- PZT 75/25 (Pb<sub>4</sub>Zr<sub>3</sub>TiO<sub>12</sub>) (#160): HSE06 bandgap calculated with spin–orbit coupling (SOC) 3.80 eV, mass density 7.93 g cm⁻³
- Ba<sub>2</sub>Ta<sub>2</sub>O<sub>7</sub> (#63): TASK computed band gap E<sub>g</sub> 3.99 eV
- CdZn3Se2S2 (P-4m2), wavelength: 405, thickness: 500, diameter: 20, bias: 1.2, gap: HSE06, bands: semilocal: HSE06, with r2SCAN's spin-orbit correction computed photodiode band gap 2.20 eV
- PbSe (R-3m): rev-vdW-DF2 cell volume per atom 31.7 A^3/atom; vs observed: PbSe (Fm-3m): volume = 28.71 Å³/atom (diffraction)